DFT results

TaWO4 (Cmmm, orthorhombic) / DFT (PBE) (remark: doubtful: it includes the strain energy of another functional's geometry) / ΔHf: -2.20 eV/atom
Ta5TiC6 (Pmmm, orthorhombic) / DFT (PBE) / mass density: 12.80 g/cc / mean nearest-neighbour distance: 2.220 Å / cell parameter a: 3.147 Å / lattice constant b: 4.471 Å / c-axis lattice parameter: 9.445 Å / ⟨d⟩ from the Ti site to its 6 NNs: 2.216 Å
nickel / r2SCAN meta-GGA / mean atomic volume: 10.5 Å³/atom; vs experiment: volume 10.94 Å³/atom (293 K, diffraction)
Be2ZnCd3Se6 (P1, triclinic) / DFT (PBEsol) / mass density: 5.410 g/cc / mean nearest-neighbour distance: 2.344 Å / cell parameter a: 6.947 Å / lattice constant b: 6.951 Å / c-axis lattice parameter: 6.990 Å / average distance from the Se site to the atoms in its nearest-neighbour shell: 2.450 Å
Ga2B2N3P (P-6m2, hexagonal) / rev-vdW-DF2 / calculated bandgap energy: 0.00 eV
ScGaAl2N4 (Pm), +4.5% biaxial strain in the (010) plane, other dimensions held / revPBE / me*: 0.29 mₑ
ZnS (P63mc), started as P63mc (form 1) / DFT-LDA (remark: doubtful: it includes the strain energy of another functional's geometry) / ΔHf: -0.94 eV/atom; vs experiment: ZnS (F-43m): formation enthalpy -205.98 kJ/mol (298 K, more stable of two crystalline forms)
LaSi2 (I4/mmm) / DFT (PBE) / density of states within about 0.2 eV of the Fermi energy: 0.479 states/eV per atom / average electron speed at the Fermi level: 6.437 10⁵ m/s
Co3Ni3PdZn (P4mm) / AM05 / density of states within about 0.2 eV of the Fermi energy: 1.207 states/eV per atom / DOS spin polarization near EF: -70.81 % / highest spin magnetic moment among all atomic sites: 1.683 μB
Au2C3I (R-3m, rhombohedral), on the lattice of Au2O3I / DFT (PBEsol) / mean nearest-neighbour distance: 2.145 Å / ⟨d⟩ from the C site to its 3 NNs: 2.112 Å
WTaCN (Pm, monoclinic), +3% biaxial strain in the (001) plane / SevenNet-0 (machine-learned potential) / mean atomic volume: 11.4 Å³/atom
Zr3Cu (Pm-3m) / PW91 / density of states within about 0.2 eV of the Fermi energy: 1.255 states/eV per atom / average electron speed at the Fermi level: 2.880 10⁵ m/s
spinel zinc gallate, +1.2% uniaxial strain along [111] / DFT (PBEsol) / mean atomic volume: 10.5 Å³/atom
Sr4Bi3 (I-43d, cubic), +1.2% shear strain between [110] and [001] / DFT (PBE) / mean nearest-neighbour distance: 3.411 Å / minimum first-shell distance around Bi: 3.410 Å / first-shell Bi bond distance (max.): 3.680 Å
delta′-LiAl3 / CHGNet 0.3.0 (machine-learned potential) (remark: without LO-TO splitting) / highest optical phonon frequency at Γ: 325 cm-1
In4P2AsSb (Cm, monoclinic) / PET-OMAD-S (machine-learned potential) (remark: without LO-TO splitting) / highest optical phonon frequency at Γ: 311 cm-1